Q: What does r2SCAN give for NaCdZnAlS4 [I-4]?
A: The calculated band gap E_g is 2.71 eV.

Q: What does r2SCAN give for Zr8Te [P-6m2]?
A: The calculated band gap E_g is 0.00 eV.

Task: estimate the HSE06 result for KLaO2 [P63/mmc].
Answer: calculated band gap E_g 5.24 eV

Q: What does r2SCAN give for Pr3Ir7Ga2 [R-3m] (remark: 4f levels left out)?
A: The calculated band gap E_g is 0.00 eV.

Q: What does r2SCAN+rVV10 give for In3BrF2 [Pn-3m]?
A: The calculated band gap E_g is 1.72 eV.

Task: estimate the r2SCAN+rVV10 result for LaSc26Bi13 [Amm2].
Answer: calculated band gap E_g 0.00 eV

Task: estimate the HSE06 result for Hg4Al2GeTe5Br8 [I-4].
Answer: calculated band gap E_g 1.05 eV

Experiment gives Y2SiO5 (C2/c) an optical gap of 6.69 eV (8 K).
Q: What does HSE06 give for X2-Y2SiO5 [C2/c]?
A: The calculated band gap E_g is 6.51 eV.